Calculated properties

According to DFT-PBE, tetragonal strontium hafnate in I4/mcm (under biaxial strain of +4.5% in the (001) plane, other dimensions fixed) has a computed smallest direct gap of 3.808 eV. Experiment gives SrHfO3 (Pnma) a band gap of 6.1 eV (film, spectroscopic ellipsometry).

At the WC level, a 2D sheet of tungsten disulfide (+1.6% equibiaxial in-plane strain) shows an ionization potential of 5.73 eV.

At the RPBE level, NbTaC (niobium tantalum carbide) in R3m shows a density of states within about 0.2 eV of the Fermi level of 0.677 states/eV per atom and a mean Fermi velocity of 3.541 10⁵ m/s.

According to DFT-PBEsol, Si$_5$C$_3$ in P$\bar{4}$3m has a volume of 12.5 Å³ per atom.

At the DFT-r2SCAN level, zinc telluride shows a volume of 28.3 Å³ per atom. In the lab, ZnTe (F-43m) shows a volume of 28.22 Å³/atom (diffraction).

According to DFT-PBE, Hf$_4$ZrCN$_4$ in R3m (-2% equibiaxial strain in (0001)) has a volume of 11.7 Å³ per atom.

At the DFT-PBEsol level, calcium titanate in R$\bar{3}$ (remark: doubtful) shows a hole mass (harmonic mean over directions) of 2.087 m_e.

At the DFT-PBEsol level, CoAlO$_3$ (cobalt aluminum oxide) in R$\bar{3}$ (pressurized to 3 GPa) (remark: without LO-TO splitting) shows a top optical phonon of 734 cm⁻¹.

According to MEAM (force field), the Fe-Co-Ni compound Fe$_6$CoNi$_5$ in P4/mmm (under biaxial strain of +3% in the (001) plane, other dimensions fixed) has an energy relative to the unstrained cell of 24.25 meV/atom and a mean in-plane stress, positive in tension of 10.35 GPa.

According to SCAN, VSnS$_4$ (vanadium tin sulfide) in Cmmm (in the unit cell of NbSnS$_4$) has a density of states within about 0.2 eV of the Fermi level of 0.346 states/eV per atom, a spin polarisation near the Fermi level of 78.84 % and a largest spin moment on one atom of 1.424 μB.

According to DFT-r2SCAN, LiNiGeO$_4$ in Cmcm has a net moment of 0.14 μB per atom.

At the DFT-r2SCAN level, praseodymium hexaboride in Pm$\bar{3}$m (remark: not the ground state) shows a net moment of 0.35 μB per atom.

According to DFT-PBE, WAsBr in P$\bar{6}$m2 has a density of states within about 0.2 eV of the Fermi level of 0.749 states/eV per atom.

According to MACE-MPA-0 (machine-learned potential), Pt2RhCu9 in P4/mmm (remark: without LO-TO splitting) has a top optical phonon of 220 cm⁻¹.

According to DFT-PBEsol, WZ indium phosphide (+1.2% strain applied along the [0001] axis) has a computed band gap of 0.54 eV. In experiments on InP (P63mc), the band gap is 1.42 eV (nanostructure, 300 K, photoluminescence).

At the PET-OMat-S (machine-learned potential) level, Hf$_2$ZrSiO$_8$ in I$\bar{4}$m2 (-0.75% equibiaxial strain in (001)) shows a volume of 12.1 Å³ per atom.